Simulation summary

Q: What does HSE06 give for F6NiSr (R-3m) (pressurized to 8 GPa)?
A: The calculated band gap is 4.06 eV.

Task: estimate the r2SCAN result for AuBa2 (P-3m1) (+4.5% shear deformation between [11-20] and [0001]).
Answer: lowest optical phonon at the zone centre (negative if imaginary) 56.56 cm⁻¹

Q: What does PBEsol give for NSnTi2 (P63/mmc)?
A: The volume is 14.1 Å³ per atom.

Q: What does PBEsol give for cubic perovskite yttrium orthoaluminate (remark: without LO-TO splitting)?
A: The highest zone-center phonon frequency is 789 cm⁻¹.

Q: What does PBEsol give for La4PSn (P4/mmm)?
A: The density of states within about 0.2 eV of the Fermi level is 0.953 states/eV per atom, the shear modulus (Hill average) is 10.49 GPa, the Young's modulus (Hill average) is 29.58 GPa, the elastic constant C11 is 64.78 GPa, the elastic constant C12 is 50.98 GPa and the elastic constant C13 is 45.53 GPa.

Q: What does r2SCAN give for ordered W1.5Mo1.5Al (Pmm2)?
A: The volume is 15.2 Å³ per atom.

Task: estimate the HSE06 result for TaGe (Cmmm).
Answer: volume 18.1 Å³ per atom

Task: estimate the HSE06 result for PtNi3O6 (R3) (+1% biaxial strain in the (0001) plane).
Answer: calculated smallest direct gap 1.990 eV, largest spin moment on one atom 1.725 μB, energy relative to the unstrained cell 2.287 meV/atom and mean in-plane stress, positive in tension 3.729 GPa

Task: estimate the LDA result for ClISr (P3m1).
Answer: calculated smallest direct gap 3.785 eV

Task: estimate the r2SCAN result for CdSeTe3Zn3 (Amm2) ((010) plane strained biaxially by +1%).
Answer: volume 29.0 Å³ per atom

Task: estimate the RS-DDH result for calcium metavanadate (C2/m) ((001) plane strained biaxially by -1.5%).
Answer: calculated band gap 5.41 eV

Q: What does PET-MAD-S 1.6 (machine-learned potential) give for AsNbP2Ta2 (Cc)?
A: The shear modulus (Hill average) is 102.2 GPa, the Young's modulus (Hill average) is 255.1 GPa, the highest zone-centre vibration of the computed cell is 383.2 cm⁻¹, the energy of mixing from Nb3AsP2 and Ta3AsP2 in the Fdd2 structure is 0.889 meV/atom, the Poisson's ratio (Hill average) is 0.248 and the longitudinal speed of sound in a polycrystal is 5.516 km/s.

Task: estimate the r2SCAN result for GePbSi4 (Cm).
Answer: volume 23.2 Å³ per atom

Task: estimate the HSE06 result for La3P2Se (Immm) (remark: without LO-TO splitting).
Answer: highest zone-center phonon frequency 263 cm⁻¹

Task: estimate the PBEsol+SOC result for La3OZn (Pm-3m) (remark: doubtful).
Answer: density of states within about 0.2 eV of the Fermi level 0.681 states/eV per atom

Task: estimate the rVV10 result for α-GeSe (Pnma) (-1% uniaxial strain along [010]).
Answer: lowest optical phonon at the zone centre (negative if imaginary) 24.23 cm⁻¹

Q: What does HSE06 give for HgSiF6 (R-3)?
A: The calculated smallest direct gap is 5.555 eV.

Task: estimate the PET-MAD-S 1.6 (machine-learned potential) result for As2CdMgRb2 (P-4m2).
Answer: elastic constant C44 13.21 GPa, Poisson's ratio (Hill average) 0.228, longitudinal speed of sound in a polycrystal 3.365 km/s, transverse speed of sound in a polycrystal 1.998 km/s and elastic Debye temperature 214.4 K

Task: estimate the HSE06 result for AlGaNi (F-43m).
Answer: lowest optical phonon at the zone centre (negative if imaginary) 208.2 cm⁻¹

Task: estimate the HSE06 result for Sn2Ge3SeTe4 (Imm2).
Answer: formation energy -0.13 eV per atom

Task: estimate the PBEsol result for AsNiSc2 (Amm2) ((001) plane strained biaxially by -3%).
Answer: calculated band gap 0.00 eV

Q: What does PBEsol give for ordered Mg0.4Zn0.6O (I-4m2)?
A: The static dielectric constant is 8.0.

Task: estimate the PBEsol result for CaCd3O4 (Pm-3m).
Answer: volume 13.0 Å³ per atom

Task: estimate the PBEsol result for Si7Ge9 (P3m1) (+1.6% uniaxial strain along [0001]).
Answer: energy relative to the unstrained cell 2.987 meV/atom and uniaxial stress, positive in tension 2.769 GPa

Task: estimate the DD-RSH-CAM+SOC result for BaO6PbTi2 (P4mm).
Answer: calculated band gap 4.04 eV

Task: estimate the LDA result for phosphonium bromide (P4/nmm) (+4.5% shear deformation between [100] and [001]).
Answer: energy relative to the unstrained cell 1.627 meV/atom and shear stress 1.020 GPa

Q: What does r²SCAN+D3(BJ) give for ordered EuGa0.5Al0.5 (R3m) (remark: doubtful: it relaxed to a cell whose proportions differ from the given one's by over 8%)?
A: The volume is 29.2 Å³ per atom.

Task: estimate the PBEsol result for K2LiNbO4 (I-4).
Answer: static dielectric constant 9.0

Experiment gives unstrained MnAlGe (P4/nmm) a band gap of 0 eV (metallic, no gap).
Task: estimate the vdW-DF-cx result for Cu2Sb-type manganese aluminum germanide (P4/nmm) (uniaxial strain ε = +1% along [001]).
Answer: calculated band gap 0.00 eV

Q: What does HSE06+BSE give for C2O6SrZn (R-3)?
A: The binding energy of the lowest direct exciton is 2.604 eV, the energy of the lowest bright exciton is 5.545 eV and the refractive index at 589 nm with excitons is 1.731.

Q: What does MS-B86bl give for CGeV2 (R3m) (remark: doubtful: it includes the strain energy of another functional's geometry)?
A: The formation energy is -0.51 eV per atom.

Q: What does HSE06 give for Hg5S4Te (I-4)?
A: The calculated smallest direct gap is 0.226 eV.